Boltzmann equation in PET-MAD, on a structure that the potential relaxed and DFT didn't predicts that Cs2Ge2Se5 in C2/c, #15 (temperature: 300) has a share of the lattice thermal conductivity that is tunnelling between modes at 300 K by the Boltzmann equation in a learned potential of 55 %, a share of the heat-carrying phonons' scattering that is by four-phonon collisions at 300 K by the Boltzmann equation in a learned potential of 16 % and a free path beyond which half of the heat is carried at 300 K by the Boltzmann equation in a learned potential of 7.4 nm.
r²SCAN+D4 predicts that α-GeSe in Pnma has a volume of 23.9 Å³/atom. As measured, it has a volume of 22.57 Å³/atom (diffraction).
DFT (r2SCAN) predicts that K2Mo4O13 in P6, #168 has a formation energy of -2.16 eV/atom.
r²SCAN+rVV10 predicts that LiInGeS4 in Pc, #7 has a density of 3.31 g/cm³, an energy above competing phases of 8 meV/atom and a cohesive energy of 3.75 eV/atom.
DFT (r2SCAN) predicts that YbCdPb in P6_3mc, #186 has a formation energy of -0.47 eV/atom.
r²SCAN+rVV10 gives CaPdTe in F-43m, #216 (remark: without LO-TO splitting) a highest zone-center phonon of 196 cm-1.
hybrid DFT (HSE06) predicts that Tl2AgScF6 in Fm-3m has a computed band gap of 4.07 eV.
r²SCAN+rVV10 predicts that CdZnTe2 in R3m has a volume of 31.3 Å³/atom.